DFT-r2SCAN predicts that GdHTe (P-6m2) has a compression modulus of 71 GPa.
DFT-PBE gives rock-salt LaN (Fm-3m) a compression modulus of 122 GPa. Experimentally, it has a bulk modulus of 135.5 GPa (powder, high-pressure XRD).
DFT-r2SCAN gives antimonic oxide (Sb2O5) (C2/c) a compression modulus of 151 GPa.
DFT-PBE predicts that monoclinic V6C5 (C2/m) has a compression modulus of 236 GPa.
DFT-r2SCAN predicts that CaPbSiO5 (P-1) has a compression modulus of 107 GPa.
DFT-r2SCAN predicts that Li8TlPb (R-3m) (spin polarization neglected) has a compression modulus of 23 GPa.
DFT-PBE gives Hf2NiCu (Pm) (no spin) a compression modulus of 138 GPa.
DFT-r2SCAN gives CsTi3Bi5 (P6/mmm) a compression modulus of 26 GPa.
DFT-PBE predicts that MgVO3 (P-1) has a compression modulus of 163 GPa.
DFT-r2SCAN predicts that ZrTi2Sn (P4_2/mmc) has a compression modulus of 105 GPa.
DFT-PBE gives cubic Laves phase TaCo2 (spin polarization neglected) a compression modulus of 252 GPa.
DFT-r2SCAN predicts that Be2(BO3)Br (R-3c) has a compression modulus of 94 GPa.